First-principles data

When ordered Mg0.5Zn0.5SnO3 (R3, No. 146) ((0001) biaxial strain, ε = -2.4%) is calculated with rigid-ion Morse (force field), the energy relative to the unstrained cell is 14.67 meV/atom and the mean in-plane stress, positive in tension is -8.880 GPa.

When In2PCl (R-3m, No. 166) is calculated with r2SCAN meta-GGA, the density of states within about 0.2 eV of the Fermi level is 0.351 states/eV per atom.

We ran DFT (PBE) on NiCo2FeB2 (Cm, No. 8) ((001) biaxial strain, ε = -1%) and found that its density of states within about 0.2 eV of the Fermi level is 1.015 states/eV per atom, its spin polarisation near the Fermi level is -51.98 %, its largest spin moment on one atom is 2.133 μB, its energy relative to the unstrained cell is 2.203 meV/atom and its mean in-plane stress, positive in tension is -3.709 GPa.

When Lu (P63/mmc) (+3% biaxial strain in the (0001) plane, other dimensions held) is calculated with DFT (PBEsol), the density of states within about 0.2 eV of the Fermi level is 1.637 states/eV per atom, the mean Fermi velocity is 3.205 10⁵ m/s, the energy relative to the unstrained cell is 17.82 meV/atom and the mean in-plane stress, positive in tension is 3.435 GPa.

When ordered CdS0.2Te0.8 (I4/mmm, No. 139) is calculated with PET-OMAD-S (machine-learned potential), the formation energy is -0.3 eV/atom.

When B4AlNAs4 (R3m, No. 160) is calculated with r2SCAN meta-GGA, the mean electron effective mass is 0.43 m_e.

We ran PET-MAD-S 1.6 (machine-learned potential) on tin carbide (Fm-3m, No. 225) and found that its volume is 13 Å³/atom.

We ran HSE06@PBE on a sheet of Sn3PbO4 (-0.8% uniaxial strain in its plane, at right angles to a shortest lattice vector) (remark: doubtful) and found that its ionization energy is 6.1 eV.

Experimentally, Ag2Te (P21/c) has a volume of 22.61 Å³/atom (diffraction). We ran DFT (PBEsol) on beta-silver telluride and found that its volume is 22 Å³/atom.

We ran DFT (PBEsol) on Ni3PtGe2Si2 (Pm, No. 6) and found that its density of states within about 0.2 eV of the Fermi level is 0.310 states/eV per atom.

We ran optB88-vdW on Janus SnSSe (P3m1) and found that its volume is 25 Å³/atom.

We ran DFT (PBE) on Ga5BN3P3 (Cm) and found that its calculated band gap is 0.0 eV.